DFT results

Calculations on Pt$_6$WZn (P4/mmm, #123) with r²SCAN yield a formation energy of -0.35 eV atom⁻¹.
Calculations on Mn$_3$Sn (Fm$\bar{3}$m, #225) (-1.5% uniaxial strain along [001]) with HSE (remark: not the ground state) yield a mean density of states in a window of roughly ±0.2 eV centred on E$_F$ of 0.546 states/eV per atom, a spin polarization ratio near the Fermi energy of -69.03 % and a maximum local spin moment of 4.315 μ_B. Experiment gives unstrained Mn3Sn (hexagonal, AB-stacked breathing kagome, P63/mmc) an ordered moment of 3 μB (for Mn, neutron diffraction).
Calculations on Au$_6$Pd$_2$Ru (Immm, #71) with PET-OMat-S (machine-learned potential) yield a frequency of the lowest Γ-point optical mode (negative values denote imaginary frequencies) of 68.05 cm⁻¹.
With HSE06+D3(BJ), we obtain for C$_4$Se$_6$ (P2$_1$/c, #14) a computed energy gap of 1.82 eV.
Calculations on O$_2$TeYb$_2$ (P$\bar{3}$m1, #164) (at 3 GPa) with HSE yield an effective mass of electrons of 0.36 mₑ.
With DFT-LDA, we obtain for Sr3Al2Ge2 (Immm) (-2.25% biaxial strain in the (100) plane) a mean density of states in a window of roughly ±0.2 eV centred on E$_F$ of 0.298 states/eV per atom.
Calculations on Cu3Mo13 (Amm2) with MACE-MPA-0 (machine-learned potential) yield a bulk modulus B$_0$ of 226 GPa.
Calculations on Ga2SiSe (I-42d) with HSE yield an E$_{onset}$ (α = 10 μm⁻¹) of 2.534 eV, an optical reflectivity at a wavelength of 589 nm of 33.45 %, a real part of the complex refractive index at 589 nm of 3.736, a k at 589 nm of 0.157, a real part of the complex refractive index at 193 nm of 1.789 and a k at 193 nm of 2.678.
With HSE, we obtain for Co$_2$GeSiTi$_2$ (Pmc2$_1$, #26) (Pmc21 order with 25% unlike pairs) (remark: doubtful: it includes the strain energy of another functional's geometry) a formation energy of -0.56 eV atom⁻¹.
With HSE12s, we obtain for AlNi$_2$V (Fm$\bar{3}$m, #225) a mean density of states in a window of roughly ±0.2 eV centred on E$_F$ of 0.432 states/eV per atom and an average electron speed at the Fermi level of 5.064 10⁵ m/s.
Calculations on CoNi$_2$PtSi$_4$ (I4mm, #107) (+2.4% biaxial strain in the (001) plane) with HSE yield a volume of 12.1 Å³ per atom.
With r²SCAN, we obtain for SiTiZr (P$\bar{6}$2m, #189) a computed energy gap of 0.00 eV.